First-principles data

- AlTi<sub>4</sub>N<sub>3</sub> MAX phase: vdW-DF3-opt2 isotropic shear modulus 157 GPa, isotropic Young's modulus 376 GPa, isotropic Poisson's ratio 0.197, elastic constant C11 420 GPa, elastic constant C12 106 GPa, elastic constant C13 108 GPa [experiment: shear modulus 127 GPa (polycrystal, under 1 vol% TiN), Young's modulus 310 GPa (polycrystal, under 1 vol% TiN), Poisson's ratio 0.22 (polycrystal, 295 K, ultrasonic pulse-echo)]
- zinc-blende InSb (F-43m): DFT-PBEsol isotropic shear modulus 20.9 GPa, isotropic Young's modulus 53.9 GPa, isotropic Poisson's ratio 0.290, elastic constant C11 61.2 GPa, elastic constant C12 33.5 GPa, elastic constant C13 33.5 GPa [experiment: shear modulus 24.2 GPa (zincblende, isotropic polycrystal average), Young's modulus 61.9 GPa (zincblende, isotropic polycrystal average), Poisson's ratio 0.27 (sphalerite), C11 66.7 GPa (300 K), C12 36.7 GPa (ZnS type, single crystal, adiabatic)]